Simulation summary

compound, space group, case, method, remark, result, measured
indium monosulfide (InS), -, free-standing 2D crystal, PBE+D3(BJ), -, enthalpy of formation -0.53 eV per atom, -
tetragonal Pb2Sn2TeSSe2, P4/mmm, superlattice period 3 + 3, r2SCAN meta-GGA, -, theoretical density 6.903 g/cm³; average distance from each atom to its closest neighbor 3.008 Å; lattice constant a 4.356 Å; c lattice constant 36.87 Å; mean interatomic distance between sulfur and its 6 nearest neighbouring atoms 3.036 Å; mean interatomic distance between tellurium and its 6 nearest neighbouring atoms 3.121 Å, -
C38-type manganese aluminum germanide, -, -, BLYP, -, calculated VBM–CBM gap 0.00 eV, "band gap 0 eV (metallic, no gap)"
hexagonal NbMoSe2S2, P-6m2, superlattice period 2 + 2, GFN1-xTB (tight binding), -, atomic volume 17.6 Å^3/atom, -
tantalum disulfide (TaS2), -, "free-standing 2D crystal, bilayer, 0° twist, S at the hollow site", PBE+D3(BJ), -, lattice constant a 3.306 Å; average distance from each atom to its closest neighbor 2.470 Å; out-of-plane distance between the outermost atoms 9.123 Å; centre-to-centre interlayer spacing 5.980 Å, -
InGaS2, -, "free-standing 2D crystal, parallel-stacked bilayer with S directly above non-interfacial S", PET-OMat-S+D3(BJ) (machine-learned potential), -, bilayer binding energy 0.284 J m⁻², -
In3GaTe2S2, P3m1, -, DFT-LDA, doubtful: the gap is so narrow that the bands may be inverted, directional harmonic mean hole mass ⟨1/mh*⟩⁻¹ 0.372 m₀, -
tetragonal Mg4SiGe, P4/mmm, superlattice period 1 + 1, r2SCAN meta-GGA, -, theoretical density 2.579 g/cm³; average distance from each atom to its closest neighbor 2.744 Å; lattice constant a 4.485 Å; c lattice constant 6.337 Å; mean interatomic distance between germanium and its 8 nearest neighbouring atoms 2.748 Å; mean interatomic distance between silicon and its 8 nearest neighbouring atoms 2.743 Å, -
tetragonal NaBiTe2, I41/amd, -, DFT (PBEsol), -, enthalpy of formation -0.48 eV per atom, -
CrPI, -, "free-standing 2D crystal, bilayer, one layer rotated by 180°, P directly above Cr", DFT-LDA, -, calculated VBM–CBM gap 0.00 eV, -
HfSeTe, -, "free-standing 2D crystal, double layer, interlayer rotation 180°, Te–Te eclipsed across the interface", PBE+D3(BJ), doubtful, work function 4.82 eV, -
ZrSnS3Se, P3m1, -, rev-vdW-DF2, doubtful: it includes the strain energy of another functional's geometry, enthalpy of formation -0.97 eV per atom, -